Computed values

compound, space group, case, measured, method, remark, result
Co2Fe3Ni2, R3m, "Pd replacing Ni (Pd_Ni) (site 2 of 2), 25% Pd doping", -, PBEsol, -, density of states N(E) averaged over approximately E_F ± 0.4 eV 1.295 states/eV per atom; spin polarisation in the vicinity of the Fermi level -40.08 %; cell spin magnetic moment 23.65 μB; maximum atom-resolved spin moment 2.666 μB
Mo3Nb2Si10(0 1 0) slab, Fmmm, 8.0 Å thick film, -, r²SCAN, -, density of states N(E) averaged over approximately E_F ± 0.2 eV 0.426 states/eV per atom
Y6In2NO, Fm-3m, "neutral Y vacancy, 40-atom cell, from the pure elements", -, PBEsol, -, energy of formation 1.79 eV
HfS4Zr, C2/m, "two-dimensional (2D) nanosheet, 1-layer-thick film", -, r2SCAN+rVV10, -, electron affinity χ 5.22 eV
CrSbSe3, Pnma, -, "band gap 0.7 eV (polycrystal, resistivity against temperature)", HSE06, -, theoretical largest eigenvalue gap in the neighborhood of the Fermi level 1.286 eV; theoretical energy gap between occupied and unoccupied states 1.286 eV; maximum atom-resolved spin moment 3.156 μB
Cl4NaOOs, C2/m, "two-dimensional (2D) nanosheet, 2-layer stack", -, rev-vdW-DF2, doubtful, cleavage energy 0.21 J/m2
SrLa2Cu6, P6/mmm, "(10-10) surface, 19.1 Å film", -, r²SCAN, -, γ_surf 1.20 J/m2
AlGa2N2P, P6_3mc, "C replacing P (C_P), substituted fraction x = 1/6", -, HSE06, -, density of states N(E) averaged over approximately E_F ± 0.4 eV 0.051 states/eV per atom